First-principles data

orthorhombic VW$_{2}$ (Fmmm), biaxially strained by +1.6% in the (001) plane by RPBE => volume 15.8 Å³/atom
trigonal K$_{4}$SbTaO$_{6}$ (P3) by SevenNet-l3i5+D3(BJ) (machine-learned potential) => volume 17.1 Å³/atom
cubic NaLaCo$_{6}$O$_{8}$ (Pm-3) by PBE+U => volume 11.8 Å³/atom
trigonal ZrSnS$_{3}$Te (P3m1), biaxially strained by -1% in the (0001) plane by LDA => volume 23.2 Å³/atom
L12 MnPt3 (Pm-3m), no spin by GGA-PBEsol => volume 14.0 Å³/atom; vs experimental value: MnPt3 (Pm-3m): volume = 14.83 Å³/atom (diffraction)
rhombohedral BaAl$_{2}$HfO$_{6}$ (R32) by MACE-MPA-0 (machine-learned potential) => volume 11.2 Å³/atom
monoclinic SnGe$_{2}$Si$_{3}$N$_{8}$ (Pm) by GGA-PBE => volume 12.2 Å³/atom
rhombohedral ordered AlP$_{0.5}$Sb$_{0.5}$ (R3m), at 8 gigapascals by LDA => volume 21.8 Å³/atom